With RPA@r²SCAN, we obtain for PoCl2 (P4/mmm) (started as P4/mmm) a formation energy of -0.21 eV per atom.

With HSEsol, we obtain for Ba$_4$Mg$_4$AsP$_3$O$_2$ (Amm2, no. 38) (-4.5% biaxial strain in the (010) plane) a calculated band gap of 0.54 eV.

With PET-OMat-S (machine-learned potential), we obtain for PdAg$_2$Zn$_2$ (R-3m, no. 166) a lowest optical phonon at the zone centre (negative if imaginary) of 97.22 cm⁻¹.

With PBEsol, we obtain for VTe (Cmcm, no. 63) a volume of 20.6 Å³ per atom. In experiments on VTe (P63/mmc), the volume is 20.61 Å³/atom (diffraction).

With PBEsol, we obtain for Co$_5$Al$_4$Ge (P4/mmm, no. 123) (remark: doubtful) a spin polarisation near the Fermi level of 30.74 %.

With PBEsol, we obtain for ordered In$_{0.75}$Al$_{0.25}$Sb (R-3m, no. 166) a density of states within about 0.2 eV of the Fermi level of 0.587 states/eV per atom.

Calculations on TaTi$_5$O$_{12}$ (C2/m, no. 12) with BEEF-vdW yield a density of states within about 0.4 eV of the Fermi level of 0.503 states/eV per atom.

Calculations on InGa2NAs2 (Imm2) with PBEsol yield a density of states within about 0.2 eV of the Fermi level of 0.095 states/eV per atom.